DFT results

Na3SbSeS3 in R3m, -2.25% equibiaxial strain in (0001) by GW (G0W0 from PBE) => calculated bandgap energy 3.2 eV
HfZrSe4, 2D form, biaxial strain ε∥ = +3% by HSE06@PBE => calculated bandgap energy 1.6 eV
AgNaCl2 in R-3m, lattice fixed to that of AgCuCl2 by DFT-PBEsol => calculated bandgap energy 2.6 eV
beta-Sn3N4 in P63/m, -2% biaxial strain in the (0001) plane by revPBE => calculated bandgap energy 0.3 eV [observed: unstrained Sn3N4 (γ, spinel, Fd-3m): band gap 1.55 eV]
InAlN2 in R-3m by GW (G0W0 from PBE) => calculated bandgap energy 2.9 eV [observed: Al0.5In0.5N (alloy, wurtzite, P63mc): optical gap 2.56 eV (film, sputtered on sapphire, degenerate n-type 10^20-10^21 cm-3, Burstein-Moss shifted)]
Mo2S3Se in P21/m, +2.4% biaxial strain in the (001) plane by DFT (LDA) => calculated bandgap energy 0.5 eV [observed: Mo2S3Se (alloy, P63/mmc): optical gap 1.79 eV (1 layer, photoluminescence)]
PbSnI6 in R3 by GW (G0W0 from PBE) => calculated bandgap energy 1.4 eV
Al2CS in R3m by GLLB-SC => calculated bandgap energy 2.0 eV
InScN2 in Cm, lattice fixed to that of InGaN2 by PBEsol0 => calculated bandgap energy 3.7 eV
pyrochlore lutetium titanate by HSE03 => calculated bandgap energy 4.0 eV
scandium niobate (ScNbO4) in P2_1, lattice fixed to that of YNbO4 by DFT-HSE06 => calculated bandgap energy 4.2 eV [observed: unstrained ScNbO4 (monoclinic wolframite-type, P2/c): band gap 4.8 eV (powder, UV-vis diffuse reflectance)]
Co9Ag in Amm2, lattice fixed to that of Co9Cu by DFT-PBE => calculated bandgap energy 0.0 eV
Al2InN3 in P-3m1 by GW (G0W0 from PBE) => calculated bandgap energy 3.3 eV
zinc-blende ZnSe in F-43m, -1% uniaxial strain along [111] by GW (G0W0 from PBE) => calculated bandgap energy 2.3 eV [observed: unstrained ZnSe (F-43m): band gap 2.8 eV (bulk)]
Cs2LiBiBr6 in Fm-3m, [111] axis strained uniaxially by +1% by DFT-PBEsol => calculated bandgap energy 2.8 eV
Cd2Zn2S3Se in P3m1 by PBE0 => calculated bandgap energy 3.0 eV